[DFT (r2SCAN)] MgSbAs [I212121, no. 24]: formation energy per atom = -0.34 eV/atom
[rSCAN] Ti2Pt2GeC [R3m, no. 160]: theoretical direct gap Eg,dir = 0.828 eV
[r2SCAN+D3(BJ)-ATM] Zr4Ta4ZnAu3 [I4mm, no. 107]: formation energy per atom = -0.29 eV/atom
[SevenNet-0 (machine-learned potential)] W3Si5Ge [C2, no. 5]: atomic volume = 14.0 A^3/atom
[hybrid DFT (HSE06)] PdAg5 [Cmmm, no. 65], (100) plane strained biaxially by +1.6%: DOS within ~0.2 eV of EF = 0.215 states/eV per atom, strain energy per atom = 2.753 meV per atom, mean biaxial stress (tension positive) = 1.374 GPa
[DFT-PBEsol] YCu2Ag2Zn2 [Imm2, no. 44]: bulk elastic modulus = 109 GPa
[DFT-PBEsol] TiAuB [P-3m1, no. 164]: resistivity–mean free path product in the basal plane = 20.45 10⁻¹⁶ Ω m², c-axis resistivity–mean free path product = 25.69 10⁻¹⁶ Ω m², isotropic Poisson ratio (VRH) = 0.287, vL (polycrystal) = 5.208 km s⁻¹, aggregate shear-wave velocity VS = 2.847 km s⁻¹, Debye temperature (elastic) = 404.8 K
[r2SCAN+D3(BJ)] NbAu5 [Cmmm, no. 65], uniaxial strain ∥ [001]: -2.4%, transverse dimensions constant: DOS within ~0.2 eV of EF = 0.756 states/eV per atom, strain energy per atom = 6.933 meV per atom, applied uniaxial stress (σ > 0 for tension) = -5.510 GPa
[DFT (r2SCAN)] zinc-blende aluminium arsenide: unit-cell parameter a = 5.678 angstrom, density = 3.697 g/cm³, avg. NN distance rNN = 2.459 angstrom, minimum first-shell coordination distance d_min of Al = 2.459 angstrom, longest Al–neighbour distance in the first coordination sphere = 2.459 angstrom; vs experiment: a = 5.62 Å (zincblende, 298 K), density = 3.76 g/cm³ (cubic, 300 K)
[DFT (r2SCAN)] LaAlWO6 [P312, no. 149] (remark: doubtful): harmonic mean of the directional hole effective masses = 1.595 m0
[hybrid DFT (HSE06)] Ti3Ru2Cu [P4/mmm] (remark: doubtful: it includes the strain energy of another functional's geometry): formation energy per atom = -0.65 eV/atom
[hybrid DFT (HSE06)] CaAg4P2 [R-3m, no. 166]: formation energy per atom = -0.30 eV/atom
[HSEsol] Ba4LiZn3Ge4 [I-42m]: DOS within ~0.4 eV of EF = 0.284 states/eV per atom
[BEEF-vdW] ZnSiAsSb [Cc, no. 9] (remark: doubtful: it includes the strain energy of another functional's geometry): formation energy per atom = -0.05 eV/atom
[DFT-PBEsol] SrMgAu2Zn2 [P-3m1, no. 164] (remark: without LO-TO splitting): highest-frequency Γ mode without LO–TO splitting = 222 cm-1
[MACE-MPA-0 (machine-learned potential)] BaSrPtGa [R3m, no. 160]: elastic tensor component C44 = 5.07 GPa, isotropic Poisson ratio (VRH) = 0.294, vL (polycrystal) = 2.196 km s⁻¹, aggregate shear-wave velocity VS = 1.187 km s⁻¹, Debye temperature (elastic) = 118.8 K
[HSE06+D3(BJ)] Ga3Al3TeSe2S3 [P31m, no. 157], under biaxial strain of +2% in the (0001) plane, other dimensions fixed (remark: without LO-TO splitting): highest-frequency Γ mode without LO–TO splitting = 423 cm-1
[hybrid DFT (HSE06)] FrKBrCl [P2/m, no. 10]: theoretical energy band gap = 5.33 eV
[vdW-DF3-opt2] NbW2Pd3 [P4/mmm]: atomic volume = 15.4 A^3/atom
[PET-MAD-S 1.6 (machine-learned potential)] RbSnAs [P3m1]: lowest zone-centre optic mode frequency (negative when imaginary) = 67.17 cm-1, mean κ_lat (T = 300 K) = 2.615 W/mK, κ_lat ⊥ c at room temperature = 2.816 W/mK, κL along the c axis at room temperature = 2.213 W/mK, lattice thermal conductivity (κxx + κyy + κzz)/3 at room temperature with one isotope per element = 2.640 W/mK
[DFT (r2SCAN)] Ca2AgIn [P4/mmm]: atomic volume = 26.7 A^3/atom
[DFT-PBEsol] FeSn2 [P4/mmm]: DOS within ~0.4 eV of EF = 0.825 states/eV per atom, spin polarisation of the electronic states near the Fermi level = -23.26 %, Γ-point frequency of the computational cell's topmost phonon branch = 206.2 cm-1, maximum site-projected spin moment = 1.198 μ_B; vs experiment: FeSn2 (I4/mcm): ordered moment = 1.7 μB (for Fe, at 5 K)
[PET-OMAD-S (machine-learned potential)] CaPtAl3 [I4mm, no. 107] (remark: without LO-TO splitting): highest-frequency Γ mode without LO–TO splitting = 343 cm-1
[AM05] Ru2Al3 [I4/mmm, no. 139], (110) plane strained biaxially by -3%: DOS within ~0.2 eV of EF = 0.259 states/eV per atom, strain energy per atom = 33.76 meV per atom, mean biaxial stress (tension positive) = -14.32 GPa
[DFT (r2SCAN)] Cu3SbTe4 [P-43m]: formation energy per atom = -0.09 eV/atom
[hybrid DFT (HSE06)] WPtAg [P4/nmm, no. 129], (001) plane strained biaxially by +1.2%: DOS within ~0.2 eV of EF = 0.333 states/eV per atom, strain energy per atom = 4.848 meV per atom, mean biaxial stress (tension positive) = 4.079 GPa
[PET-MAD-S 1.6 (machine-learned potential)] Mo4AlSiN2 [P-6m2, no. 187] (remark: doubtful: the cell is unstable against strain in DFT): bulk elastic modulus = 212 GPa
[DFT (r2SCAN)] Cu2SO [Fmmm, no. 69]: formation energy per atom = -0.36 eV/atom
[DFT-PBEsol] CsKCaBrI3 [Imm2], on the lattice of CsRbCaBrI3 (remark: without LO-TO splitting): highest-frequency Γ mode without LO–TO splitting = 217 cm-1
[hybrid DFT (HSE06)] tungsten monocarbide [Cmcm, no. 63]: formation energy per atom = 0.41 eV/atom; vs experiment: WC (hexagonal, P-6m2): formation enthalpy = -9.1 kcal/mol
[DFT-PBEsol] Ga3NPAs [Imm2]: atomic volume = 17.6 A^3/atom
[HISS] Al2Tl2SSe3 [P3m1, no. 156]: theoretical direct gap Eg,dir = 2.083 eV